Calculated properties

Formula & Symmetry & System & Functional & Remark & Result & measured \\
\hline
Ta2O5 (ditantalum pentoxide) & #55 & neutral oxygen vacancy (VO) (site 2 of 3), periodic cell with 28 atoms & DFT-PBE & - & average outward displacement of the defect's nearest neighbors 0.822 angstrom; maximum atomic displacement in the host lattice 1.249 angstrom & - \\
Mg2Ge (dimagnesium germanide) & - & (111) film, thickness t ≈ 11 Å & rSCAN & - & calculated band-gap energy 0.8 eV & - \\
CoNiFe14N4 & I4/mmm & - & DFT (r2SCAN) & - & total magnetic moment per atom 2.0 μB per atom & - \\
hexagonal cadmium(II) telluride & - & (11-20)-oriented surface, 6.9 Å thick & HSE06@PBE & - & CBM depth below vacuum 3.3 eV & CdTe (zinc blende, F-43m): electron affinity = 4.28 eV (300 K) \\
SnSi5Ge5C & Pm & - & DFT-PBE & - & volume per atom 21 Å^3/atom & - \\
ordered In0.25Ga0.75Te & #97 & - & DFT (LDA) & doubtful: the cell and its end members may not have kept one structure & E_mix (ref. InTe and GaTe, both I4/mcm) -19.24 meV per atom & - \\
ordered Cd0.25Zn0.75O & #6 & -1.5% biaxial strain in the (001) plane, indexed on the ordered cell & hybrid DFT (HSE06) & - & calculated largest gap near EF 1.881 eV; calculated energy gap between occupied and unoccupied states 1.881 eV & Cd0.25Zn0.75O (alloy, P63mc): band gap = 2.46 eV (film, near-band-edge luminescence) \\
LiYS2 & R-3m & (11-20) surface, 3.9 Å film & DFT-PBEsol & - & surface energy 0.8 J/m^2 & - \\
Mn (elemental manganese) & #213 & (001)-oriented surface, 5.9 Å thick & CHGNet 0.3.0 (machine-learned potential) & - & surface energy 2.2 J/m^2 & - \\
In2Ge2O7 (indium digermanate) & #227 & lead dopant on an indium site (PbIn), sublattice concentration 1/8 & DFT-PBE & - & cell length a 9.919 angstrom; mean distance between the dopant and its 2 nearest neighbours 2.288 angstrom; relative variation of the volume per atom 1.430 % & - \\
GeBi2Te4 & #160 & neutral interstitial lithium atom (Li_i), 28-atom simulation cell, with respect to the elemental phases & optB88-vdW & doubtful: it includes the strain energy of another functional's geometry & formation energy -0.9 eV & - \\
Li16Nb2N8O & #148 & - & HSE06@PBE & - & calculated largest gap near EF 4.586 eV; calculated energy gap between occupied and unoccupied states 4.586 eV & - \\